Calculated properties

rhombohedral Mn₂Fe₅Al (R3̄m, rhombohedral), (101̄1) surface plane
functional: DFT (r2SCAN)
surface energy γ: 2.08 J/m²

Mo2Te3Se (P-6m2)
functional: r2SCAN+rVV10
cell volume per atom: 24.3 Å³ per atom

chromatite (CaCrO₄)
functional: DFT (r2SCAN)
cell volume per atom: 13.6 Å³ per atom
lab value: volume 13.89 Å³/atom (diffraction)

P4S5 (P21/m), (10-4) surface
functional: r2SCAN+rVV10
surface energy γ: 0.18 J/m²

cubic Zr₃Al₃C (Fd3̄m, cubic)
functional: DFT (r2SCAN)
mean formation energy of a set of vacancies: 1.78 eV

tetragonal Pd₅Se₄ (I4/m, tetragonal), (130) surface plane
functional: DFT (r2SCAN)
remark: perhaps lowered by a distortion
surface energy γ: 0.42 J/m²

monoclinic KCu₃S₂ (C2/m, monoclinic), (001) surface plane
functional: r2SCAN+rVV10
ionization potential (IP): 1.59 eV

tetragonal Ag₁₆CdZn₇Si₈Se₃₂ (I4̄, tetragonal)
functional: r2SCANh
theoretical band-gap energy: 1.98 eV

orthorhombic Sc₅Ge₄ (Pnma, orthorhombic)
functional: r2SCAN, harmonic
min ω_opt(Γ) (r2SCAN, < 0 if imaginary): 35 cm^-1
maximum Γ-point phonon frequency ω_max (r²SCAN, no non-analytic term correction): 279 cm^-1
lowest phonon frequency at cell-doubling wave vectors from r2SCAN (negative values denote imaginary modes): 23 cm^-1
r2SCAN most negative phonon frequency (0 if no imaginary modes): 0 cm^-1
maximum phonon frequency (r2SCAN): 279 cm^-1
average phonon frequency (r2SCAN): 176 cm^-1

tetragonal Ca₅Si₃ (I4/mcm, tetragonal), (102) surface plane
functional: DFT (PBEsol)
workfunction: 3.02 eV

tetragonal Ta₃Tc (P4/mmm, tetragonal), (114) surface plane
functional: DFT (r2SCAN)
surface energy γ: 3.19 J/m²

Cu2MnGeTe4 (I-42m)
functional: r2SCAN+rVV10
formation energy per atom: -0.20 eV/atom

rhombohedral In₆TeO₁₂ (R3̄, rhombohedral)
functional: hybrid DFT (HSE06)
remark: or more
minimum same-k energy spacing from the lowest conduction band to the next near the conduction band minimum in HSE06: 3 eV

hexagonal CeCo₄B (P6/mmm, hexagonal), (101̄0) surface plane
functional: DFT (r2SCAN)
surface energy γ: 2.03 J/m²

GeTe2 (P-3m1), (02-21) surface
functional: r2SCAN+rVV10
surface energy γ: 0.30 J/m²

Mn2Ir (Cmmm), (131) surface
functional: DFT (r2SCAN)
surface energy γ: 2.09 J/m²

rhombohedral Sc₃AsTe₂ (R3̄m, rhombohedral)
functional: r2SCAN+rVV10
average surface energy of the equilibrium crystal shape: 0.96 J/m²
proportion of the equilibrium particle surface occupied by the dominant facet type: 44 %
flatness of the equilibrium crystal habit: 1
crystal elongation from the Wulff construction: 1.08
sphericity of the equilibrium crystal shape: 0.92
ΔEf (5 nm particle): -1.311 eV/atom

Pd2ZnSi (P21)
functional: DFT (r2SCAN)
ρ: 9.07 g/cm3
E_compound − E_competing phases: 0 meV/atom
cohesive energy (E_coh): 4.14 eV/atom
density of states at the Fermi level: 0.24 per eV per atom

orthorhombic MgZr₂N₃ (Pnma, orthorhombic), neutral vacant N site
functional: DFT (r2SCAN)
change in total cell magnetization due to one vacancy: 0.00 Bohr magnetons

trigonal TiNi₃Al₂ (P3̄m1, trigonal)
functional: r2SCAN+rVV10
net magnetic moment μ: 0.00 Bohr magnetons per atom

IrS4 (P21/m)
functional: G0W0 with spin-orbit coupling
theoretical band-gap energy: 1.55 eV

tetragonal CaNiRuGe₂ (I4̄m2, tetragonal), neutral vacant Ru site, Ru-rich
functional: DFT (r2SCAN)
defect formation enthalpy ΔHf: 0.83 eV

orthorhombic CaNb₂N₄ (Pnma, orthorhombic)
functional: DFT (r2SCAN)
cell volume per atom: 12.0 Å³ per atom

tetragonal SrCu₂Si₂ (I4/mmm, tetragonal), (101) surface plane
functional: DFT (r2SCAN)
workfunction: 2.30 eV